Compound & Symmetry & Case & experiment & Theory & Remark & Result \\
\hline
rhombohedral Ti$_{2}$Pd$_{2}$GeSi & R3m & +1.2% biaxial strain in the (0001) plane & - & DFT (r2SCAN) & doubtful & orientationally averaged electronic relative permittivity ε$_{r}$,∞ 19.83; directionally averaged long-wavelength refractive index 4.453 \\
tetragonal VPd & P4/nmm & on the lattice of TaPd & - & DFT (PBEsol) & doubtful & mean carrier speed at the Fermi energy 2.228 10⁵ m/s \\
BaGeN2 & P4/nmm & - & - & hybrid DFT (HSE06) & without LO-TO splitting & highest Γ-point phonon frequency 735 cm-1 \\
tetragonal Bi$_{2}$O$_{2}$Se & I4/mmm & +1.5% biaxial strain in the (110) plane & - & B1WC & - & computed band gap 1.23 eV \\
CaLa2ZrO6 & R3 & - & - & DFT (PBEsol) & - & directional harmonic mean hole mass ⟨1/m$_{h}$*⟩⁻¹ 2.244 m₀; modulus of rigidity (Hill average) 55.33 GPa; VRH-averaged elastic modulus E 142.6 GPa; c$_{11}$ 236.1 GPa; c$_{12}$ 118.3 GPa \\
Hf2Pb2CGe3 & Pmm2 & - & - & DFT (r2SCAN) & - & computed band gap 0.00 eV \\
triclinic Cu$_{2}$HgSnSeSTe$_{2}$ & P1 & - & - & r2SCAN+SOC & - & electronic density of states near the Fermi level (within about 0.4 eV) 0.097 states/eV per atom \\
tetragonal Ga$_{2}$SbBi & I$\bar{4}$2d & - & - & DFT (r2SCAN) & - & ρ$_{calc}$ 6.426 g/cm³; nearest-neighbor distance averaged over all atoms 2.684 Å; unit-cell edge length a 6.242 Å; length of lattice vector c 12.47 Å; average of the 4 shortest interatomic distances from the Ga site 2.703 Å \\
rhombohedral LuRhH$_{6}$ & R$\bar{3}$m & - & - & DFT (PBEsol) & - & elastic Debye temperature θ$_{D}$ 428.0 K \\
BaMn2Bi2 & I4/mmm & - & - & optB88-vdW & - & magnetization M 0.00 Bohr magnetons per atom \\
cubic CaAg$_{2}$In & Fm$\bar{3}$m & at 6 GPa & - & N12-SX & - & electronic density of states near the Fermi level (within about 0.2 eV) 0.326 states/eV per atom; mean carrier speed at the Fermi energy 9.908 10⁵ m/s \\
GeSi9 & R3m & - & - & GFN1-xTB (tight binding) & - & c$_{44}$ 40.08 GPa; polycrystalline Poisson's ratio ν (Hill average) 0.271; empirical-model Hv 6.774 GPa; longitudinal sound velocity v$_{l}$ (polycrystalline) 7.660 km s⁻¹; shear sound speed (polycrystalline) 4.292 km s⁻¹; elastic Debye temperature θ$_{D}$ 506.1 K \\
trigonal B$_{6}$Sb$_{5}$P & P31m & - & - & PET-OMat-S+D3(BJ) (machine-learned potential) & - & atomic volume 16.6 Å3/atom \\
cubic AuZn & P2$_{1}$3 & - & - & DFT (PBEsol) & doubtful: the k-mesh, or the interpolation on it, may be too coarse & electronic density of states near the Fermi level (within about 0.2 eV) 0.235 states/eV per atom \\
monoclinic Bi$_{2}$GaO$_{4}$F & C2/m & - & - & r2SCAN+D3(BJ) & - & E$_{form}$ -1.70 eV per atom \\
tetragonal SrAgGe$_{3}$ & I4mm & - & - & r2SCAN-L & doubtful: it includes the strain energy of another functional's geometry & E$_{form}$ -0.24 eV per atom \\
tetragonal NbSiP & P4/nmm & - & - & DFT (PBEsol) & - & bulk modulus B$_{0}$ 182 GPa \\
rhombohedral Zn$_{2}$InN & R$\bar{3}$m & - & - & hybrid DFT (HSE06) & - & E$_{form}$ 0.22 eV per atom \\
monoclinic Bi$_{2}$Ti$_{4}$O$_{11}$ & C2/m & -2% biaxial strain in the (001) plane & - & hybrid DFT (HSE06) & without LO-TO splitting & highest Γ-point phonon frequency 925 cm-1 \\
monoclinic HgMn$_{3}$S$_{2}$Te$_{2}$ & Cm & - & - & HISS & - & atomic volume 27.6 Å3/atom \\
tetragonal InGa$_{2}$AlAs$_{4}$ & I$\bar{4}$ & - & - & DSH & - & computed band gap 1.56 eV \\
tetragonal Zr$_{3}$O$_{4}$ & I4/mmm & - & - & MACE-MPA-0 (machine-learned potential) & - & atomic volume 13.0 Å3/atom \\
cubic NbCo$_{2}$Zn & Fm$\bar{3}$m & +1.2% biaxial strain in the (001) plane & - & DFT (PBEsol) & - & atomic volume 12.5 Å3/atom \\
delafossite LaCuO2 & R-3m & +3% uniaxial strain along [11-20], other dimensions held & - & DFT (LDA) & - & strain energy E$_{s}$ 8.146 meV atom⁻¹; σ$_{uniaxial}$ (tensile > 0) 4.930 GPa \\
cubic YAlF$_{6}$ & Fm$\bar{3}$m & -1.5% biaxial strain in the (001) plane & - & DFT (PBEsol) & - & atomic volume 15.3 Å3/atom \\
monoclinic MgZn$_{5}$S$_{2}$Se$_{4}$ & Cm & -1% uniaxial strain along [001] & - & DFT (PBEsol) & without LO-TO splitting & highest Γ-point phonon frequency 350 cm-1 \\
trigonal In$_{8}$P$_{4}$As$_{3}$Sb & P3m1 & - & - & PET-MAD-S 1.6+D3(BJ) (machine-learned potential) & - & lowest optical phonon frequency at Γ (imaginary shown as negative) 22.09 cm-1 \\
tetragonal Cd$_{2}$Zn$_{3}$S$_{4}$Se & I$\bar{4}$m2 & on the lattice of Mg2Zn3S4Se & - & DFT (PBEsol) & - & lowest optical phonon frequency at Γ (imaginary shown as negative) 28.34 cm-1; orientationally averaged electronic relative permittivity ε$_{r}$,∞ 6.560; directionally averaged long-wavelength refractive index 2.561 \\
tetragonal WNbSi$_{2}$ & P4mm & - & - & DFT (r2SCAN) & - & ρ$_{calc}$ 9.367 g/cm³; nearest-neighbor distance averaged over all atoms 2.620 Å; unit-cell edge length a 3.262 Å; length of lattice vector c 5.546 Å; average of the 14 shortest interatomic distances from the Nb site 2.894 Å \\
SrZnO2 & Pnma & at 8 GPa & SrZnO2 (Pnma) at ambient pressure: volume = 13.90 Å³/atom (diffraction) & hybrid DFT (HSE06) & - & atomic volume 12.8 Å3/atom \\
Ga2AlAsSb2 & P3m1 & +2.25% uniaxial strain along [0001], other dimensions held & - & hybrid DFT (HSE06) & without LO-TO splitting & highest Γ-point phonon frequency 324 cm-1 \\
orthorhombic PbSi$_{7}$C$_{2}$Ge$_{6}$ & Imm2 & - & - & hybrid DFT (HSE06) & - & electronic density of states near the Fermi level (within about 0.4 eV) 0.152 states/eV per atom \\